DFT (r2SCAN) run on KBiO2 [C2/c] finished: electronic part of the relative permittivity at the r²SCAN level = 4.12
r2SCAN with independent particles and HSE06's gap, at long wavelengths run on GeS2 [Cmc21], gap: HSE06, wavelength: 589, thickness: 500 finished: long-wavelength refractive index (IPA) = 2.31, long-wavelength birefringence in the independent-particle approximation = 0.033; vs experimental value: GeS2 (amorphous): refractive index = 2.1635 (at 532 nm)
r2SCAN+rVV10 run on NbI2Cl3 [P2_1] finished: crystallographic density D_x = 3.65 g/cc, E_compound − E_competing phases = 57 meV per atom, cohesive energy = 3.37 eV per atom
DFT (r2SCAN) run on bismuth orthotantalate (BiTaO4) [I4_1/a] finished: cell volume per atom = 13.4 Å^3/atom; vs experimental value: BiTaO4 (Pnna): volume = 13.72 Å³/atom (diffraction)
DFT (PBE) run on CaPd2Ga2 [I4/mmm] finished: crystallographic density D_x = 6.76 g/cc, E_compound − E_competing phases = -7 meV per atom, cohesive energy = 3.63 eV per atom, total density of states (TDOS) at E_F = 0.50 per eV per atom
DFT (r2SCAN) run on SbBO4 [I-4] finished: hole effective mass in the heaviest direction = 6.34 m_0, energy separation to the next band at the valence band maximum = 0.29 eV, minimum direct CB1–CB2 splitting near the CBM = 4.21 eV, minimum splitting between the top two valence bands near the VBM = 0.00 eV
r2SCAN+D4, averaged at 300 K run on Li2BiCuI6 [R3] finished: average effective mass of holes = 2.19 m_0
hybrid DFT (HSE06) run on BaHgS2 [R-3m] finished: calculated band gap = 3.34 eV
DFT (r2SCAN) run on ScIrSn4 [I4/mcm] finished: crystallographic density D_x = 8.72 g/cc, E_compound − E_competing phases = 112 meV per atom, cohesive energy = 4.35 eV per atom, total density of states (TDOS) at E_F = 0.40 per eV per atom
r2SCAN+rVV10 run on alpha-BaCu2Se2 finished: net magnetization = 0.00 μB per atom
DFT (r2SCAN) run on BaAl2Ge2O8 [R-3] finished: formation energy from the elements = -2.67 eV per atom
DFT (PBEsol) run on Cu3Au-type NbIr3 finished: phonon-limited resistivity along the most conductive direction at room temperature = 7.62 μΩ-cm, maximum-to-minimum directional resistivity ratio = 1.00, ρ_ph(77 K) from Ziman's resistivity formula = 1.08 μΩ-cm, temperature coefficient of the phonon-limited resistivity at room temperature = 0.36 % per K, Drude relaxation time at room temperature = 20.5 fs, Drude plasma frequency ω_p from PBEsol = 5.59 eV
r2SCAN+rVV10, from the Fermi surface run on YTe5 [Cmcm] finished: ⟨ω_p⟩ = 5.69 eV
HSE06+D3 run on LiSbTe2 [R-3m] finished: static k value = 177.0
DFT (r2SCAN) run on YB2C2 [Pmmm] finished: net magnetization = 0.00 μB per atom
DFT (r2SCAN) run on MgHfZr [P-3m1] finished: formation energy from the elements = 0.03 eV per atom
DFT (r2SCAN) run on rubidium hydride (RbH) [Cmcm] finished: crystallographic density D_x = 2.90 g/cc, E_compound − E_competing phases = 37 meV per atom, cohesive energy = 1.76 eV per atom; vs experimental value: RbH (Fm-3m): cohesive energy = 82.8 kcal/mol (298 K); RbH (rock salt, Fm-3m): density = 2.59 g/cm³ (X-ray density)
r2SCAN+rVV10 run on mercury(II) iodide (HgI2) [P-3m1] finished: crystallographic density D_x = 6.95 g/cc, E_compound − E_competing phases = 38 meV per atom, cohesive energy = 1.51 eV per atom; vs experimental value: HgI2 (P42/nmc): cohesive energy = 1.31 eV per atom (heats of formation); HgI2 (α (red, tetragonal), P42/nmc): density = 6.3 g/cm³
DFT (r2SCAN) run on Pr2MgPd4Ag2 [C2/m] finished: cell volume per atom = 19.8 Å^3/atom
vdW-DF3-opt2 run on α-tin(II) selenide finished: formation energy from the elements = -0.47 eV per atom; vs experimental value: formation enthalpy = -89.96 kJ/mol, or -0.4662 eV/atom
optB86b-vdW run on beryllium imide (BeNH) [P4/nmm] finished: net magnetization = 0.00 μB per atom
r2SCAN+rVV10 run on GaTeF [Cmce] finished: net magnetization = 0.00 μB per atom
optB88-vdW run on thorium tritelluride (ThTe3) [Cmcm] finished: crystallographic density D_x = 7.84 g/cc, total density of states (TDOS) at E_F = 0.33 per eV per atom; vs experimental value: ThTe3 (monoclinic, P21/m): density = 7.44 g/cm³ (X-ray)
Boltzmann equation in PET-MAD, on a structure that the potential relaxed and DFT didn't run on Bi2MgPtO6 [P2_1/c], temperature: 300 finished: Tr(κ_L)/3 at room temperature (BTE, ML interatomic potential) = 3.27 W/m-K, largest eigenvalue of the κ_l tensor at room temperature (MLIP + BTE) = 3.85 W/m-K, lattice thermal conductivity along the least conductive direction at room temperature (BTE, machine-learned potential) = 2.77 W/m-K, highest-to-lowest directional ratio of lattice thermal conductivity κ_l at room temperature obtained by solving the BTE with a machine learning potential (MLP) = 1.39, average isotopically pure lattice thermal conductivity at room temperature (BTE, machine-learning potential) = 3.27 W/m-K, mean frequency-normalised phonon linewidth at room temperature from MLIP-based Boltzmann transport = 3.6 %
r2SCAN, of the electrons alone, at long wavelengths run on AgAlI4 [I4_1/a] finished: double refraction = 0.080, n = 2.008
DFT (r2SCAN) run on Ca2MgPN [Ima2] finished: crystallographic density D_x = 2.67 g/cc, cohesive energy = 3.94 eV per atom
DFT-LDA run on TaVO5 [Cmcm] finished: crystallographic density D_x = 4.52 g/cc
crystal optics for second-harmonic generation (r2SCAN's bands, shifted to HSE06's gap) run on lithium calcium orthosilicate (Li2CaSiO4) [I-42m], wavelength: 1064 finished: walk-off angle along the optimal phase-matching direction at 1064 nm = 0.5 deg, 1064 nm birefringence = 0.019, shortest wavelength generated by phase-matched frequency doubling = 474 nm
r2SCAN+rVV10 run on NiAs-type titanium(II) selenide [P6_3/mmc] finished: net magnetization = 0.00 μB per atom
r2SCAN+rVV10 run on TlZnMoO4(OH) [P3_1] finished: formation energy from the elements = -1.66 eV per atom
DFT (r2SCAN) run on LiAgTe [Pnma] finished: crystallographic density D_x = 5.91 g/cc, E_compound − E_competing phases = 30 meV per atom, cohesive energy = 2.86 eV per atom
DFT (PBEsol) run on KZnAs [P6_3/mmc] finished: calculated minimum direct band gap = 0.39 eV